pyrite-type cobalt diselenide
functional: r2SCAN+rVV10
volume: 16.7 Å³ per atom
experiment: volume = 16.76 Å³/atom (diffraction)

indium tin oxide (In2Sn2O5) in P2/c, no. 13
functional: r2SCAN+rVV10
volume: 16.3 Å³ per atom

ZnTiSb2O6 in P-1, no. 2
functional: r2SCAN+rVV10
volume: 13.5 Å³ per atom

gallium aluminum boride (Ga25Al12B36) in P-1, no. 2, no spin
functional: r²SCAN
volume: 12.6 Å³ per atom

TiGeMoO6 in Pc, no. 7
functional: r2SCAN+U
volume: 10.4 Å³ per atom

Rb8Ba6Lu6PdTe7O42 in R-3
functional: r²SCAN
volume: 14.1 Å³ per atom

gallium titanium nitride (GaTiN) in Cmce, no. 64
functional: r²SCAN
volume: 12.6 Å³ per atom

tantalum nickel hydride (Ta2NiH3) in Cc, no. 9
functional: r²SCAN
volume: 8.8 Å³ per atom

GeF4 in Cmce, no spin
functional: r2SCAN+rVV10
volume: 11.4 Å³ per atom
experiment: GeF4 (I-43m): volume = 16.50 Å³/atom (diffraction)

Co3Ni4 in Immm
functional: r²SCAN
volume: 10.6 Å³ per atom

ZrSi2S6 in P-3m1
functional: r2SCAN+rVV10
volume: 20.9 Å³ per atom

intermetallic AlSn2Bi in R-3m, no. 166
functional: r2SCAN+rVV10
volume: 27.0 Å³ per atom

lithium manganese oxide (Li5Mn7O16) in R3, no. 146
functional: r2SCAN+U
volume: 9.7 Å³ per atom

t-elemental selenium
functional: r2SCAN+rVV10
volume: 26.9 Å³ per atom
experiment: volume = 27.26 Å³/atom (diffraction)

potassium titanium telluride (K2Ti5Te8) in P2/m, no. 10
functional: r²SCAN
volume: 27.8 Å³ per atom

platinum silver carbide (PtAgC) in P3m1, no. 156
functional: r²SCAN
volume: 15.2 Å³ per atom

hafnium carbide (Hf2C) in P42/mnm, no. 136
functional: r²SCAN
volume: 16.3 Å³ per atom

scandium zirconium oxide (Sc2ZrO5) in P-1, no. 2, no spin
functional: r²SCAN
volume: 11.8 Å³ per atom

SrCuMn2O5 in Pnma
functional: r2SCAN+U
volume: 11.6 Å³ per atom

tin silicide (Sn2Si) in Imm2, no. 44
functional: r²SCAN
volume: 29.7 Å³ per atom

titanite-type CaSi2O5 in C2/c
functional: r²SCAN
volume: 10.0 Å³ per atom
experiment: volume = 10.00 Å³/atom (diffraction)

Co3AuO6 in P2/m
functional: r2SCAN+U
volume: 13.1 Å³ per atom

Ru2P2S in P21/c, no. 14
functional: r2SCAN+rVV10
volume: 14.4 Å³ per atom

Ga2Ge7 in P63/mmc
functional: r²SCAN
volume: 22.5 Å³ per atom

sodium chromium fluoride (Na3CrF5) in Cm, no. 8
functional: r2SCAN+U
volume: 13.2 Å³ per atom

trirutile cobalt(II) tantalate
functional: r2SCAN+U
volume: 11.5 Å³ per atom
experiment: volume = 11.43 Å³/atom (diffraction)

BeSi2Sb2 in I41/amd, no. 141
functional: r2SCAN+rVV10
volume: 23.3 Å³ per atom

P2O5 in Pnma
functional: r2SCAN+rVV10
volume: 12.4 Å³ per atom
experiment: P2O5 (R3c): volume = 14.59 Å³/atom (diffraction)

dimanganese arsenide (Mn2As) in P4/nmm, no. 129
functional: r²SCAN
volume: 15.7 Å³ per atom
experiment: volume = 14.86 Å³/atom (diffraction)

barium magnesium telluride (Ba3MgTe4) in Pnma, no. 62
functional: r²SCAN
volume: 39.1 Å³ per atom

bismuth sesquioxide (Bi2O3) in I213, no. 199
functional: r2SCANh
volume: 23.6 Å³ per atom
experiment: Bi2O3 (P-421c): volume = 16.91 Å³/atom (diffraction)

silver bismuth ruthenium oxide (AgBiRuO4) in P1, no. 1
functional: r2SCAN+rVV10
volume: 13.1 Å³ per atom